Calculated properties

Formula  Symmetry  Case  Theory  Remark  Result  measured
zinc-blende SZn  -  -  PBE0  -  calculated electronic band gap 4.07 eV  band gap 3.6 eV (β, 0 K)
monoclinic ordered ScAl0.5In1.5Se3  Cm, No. 8  -  BEEF-vdW  doubtful: the cells may differ in a second way, such as a distortion that only some of them made, so their differences needn't come from the stated change  me* 0.55 m_e  -
triclinic As2BeP2Pb2Zn  P1, No. 1  -  HSE  -  cell volume per atom 23.5 Å³ per atom  -
tetragonal TiIr2Cu intermetallic  I4/mmm, No. 139  -  PET-OMat-S (machine-learned potential)  -  Hill shear modulus 75.77 GPa; VRH-averaged elastic modulus E 204.1 GPa; elastic constant C11 295.2 GPa; elastic constant C12 164.6 GPa; elastic constant C13 205.5 GPa; elastic constant C33 251.9 GPa  -
ScPdCuSn  F-43m  -  LDA  without LO-TO splitting  highest optical phonon frequency at Γ 228 cm^-1  -
tetragonal Ta5Pt2 intermetallic  I4/mmm, No. 139  -  r2SCAN+rVV10  -  density of states N(E) averaged over approximately EF ± 0.2 eV 0.804 states/eV per atom  -
FeNi5  P2/m  -  PBEsol+DMFT  -  largest screened d-shell local moment in the paramagnetic phase 2.526 μB; largest instantaneous d-electron local moment 2.750 μB  -
monoclinic ordered Ta0.5Nb0.5As2  Cm, No. 8  -1.5% uniaxial strain parallel to [001]  GGA-PBEsol  -  cell volume per atom 17.5 Å³ per atom  -
Fr2Ga2As2O  C2/m  -  r2SCAN+D3(BJ)  -  lowest zone-center optical phonon frequency (negative if imaginary) 39.69 cm^-1  -
monoclinic PdAu4Sn intermetallic  C2/m, No. 12  (010) plane strained biaxially by +2.25%, remaining dimensions unchanged  GGA-PBEsol  -  density of states N(E) averaged over approximately EF ± 0.2 eV 0.364 states/eV per atom; strain energy Es 16.29 meV/atom; mean in-plane stress σ∥ (positive = tensile) 6.205 GPa  -
rhombohedral LaIrCo2 intermetallic  R-3m, No. 166  at the lattice parameters of LaFeCo2  optB86b-vdW  -  density of states N(E) averaged over approximately EF ± 0.2 eV 1.115 states/eV per atom; average electron speed at the Fermi level 2.171 10⁵ m/s; DOS spin polarization near EF -56.54 %; maximum atom-resolved spin moment 0.853 μB  -
rhombohedral AsKO3  R-3, No. 148  -  TM  -  cell volume per atom 13.2 Å³ per atom  AsKO3 (P21/c): volume 17.18 Å³/atom (100 K, diffraction)